Simulation summary

Formula & Symmetry & Case & Method & Remark & Result & experimental value \\
\hline
Ruddlesden-Popper barium orthostannate & I4/mmm & -1.2% (001) biaxial strain & vdW-DF-C09 & - & volume 16.3 Å3/atom & unstrained Ba2SnO4 (I4/mmm): volume = 16.17 Å³/atom (diffraction) \\
LaTiAl2O6 & R32 & - & DFT (PBE) & - & density 5.353 g/cm^3; nearest-neighbor distance averaged over all atoms 1.968 Å; a 5.260 Å; lattice parameter c 13.08 Å; mean bond length between the Ti site and its 3 nearest neighbours 2.045 Å & - \\
AlBN2 & P-4m2 & +2% biaxial strain in the (110) plane, other dimensions held & RPBE+D3 & - & hole conductivity effective mass (directional harmonic mean) 0.699 m₀ & - \\
Pb$_{3}$Eu & Pm-3m & - & DFT (PBEsol) & not the ground state & lowest optical phonon frequency at Γ (imaginary shown as negative) 45.23 cm⁻¹ & - \\
perovskite yttrium scandate & - & - & DFT (PBE) & - & theoretical lowest direct band-gap energy E$_{dir}$ 4.449 eV & - \\
Sb$_{2}$S$_{2}$Te & I4/mmm & under an applied pressure of 4.5 GPa & TPSS & doubtful & N(E) within ~0.2 eV of E$_{F}$ 0.111 states/eV per atom & - \\
sodium hydrogen sulfide & P2$_{1}$/m & - & HSE06 hybrid DFT & - & theoretical lowest direct band-gap energy E$_{dir}$ 4.465 eV & - \\
alpha-sodium disulfide & - & under an applied pressure of 1 GPa & DFT (PBE) & - & volumetric strain -3.383 % & - \\
In3P2Sb & Imm2 & - & PBE+D3(BJ) & without LO-TO splitting & highest Γ-point phonon frequency 317 cm⁻¹ & In3P2Sb (alloy, F-43m): highest zone-centre phonon = 295 cm⁻¹ (film, room-temperature Raman scattering) \\
Ca2PdHgO4 & P4/mmm & - & DFT-LDA & - & enthalpy of formation -1.84 eV/atom & - \\
perovskite cesium cadmium fluoride & - & under uniaxial strain of +1.2% in the [001] direction & HSE06@PBE & - & theoretical VBM–CBM gap 5.27 eV & - \\
GaSc$_{5}$N$_{6}$ & C2/m & - & DFT (PBEsol) & - & shear modulus (VRH average) 147.7 GPa; E$_{VRH}$ 359.9 GPa & - \\
hcp elemental silver & P6$_{3}$/mmc & - & DFT (PBEsol) & - & volume 16.7 Å3/atom & volume = 17.81 Å³/atom (diffraction) \\
orthorhombic magnesium germanium nitride & - & +3% biaxial strain in (100), no Poisson relaxation & HSE06@PBE & - & theoretical VBM–CBM gap 3.81 eV & MgGeN2 (Pna21): band gap = 4.28 eV (film, optical transmittance) \\
carbon & R-3m & initial symmetry R-3m, configuration 2 & DFT-LDA & - & volume 8.9 Å3/atom & C (Fd-3m): volume = 5.67 Å³/atom (303 K, diffraction) \\
LaCeTe$_{6}$ & - & 2D sheet & DFT (PBEsol) & - & magnetic moment 0.08 Bohr magnetons per atom & - \\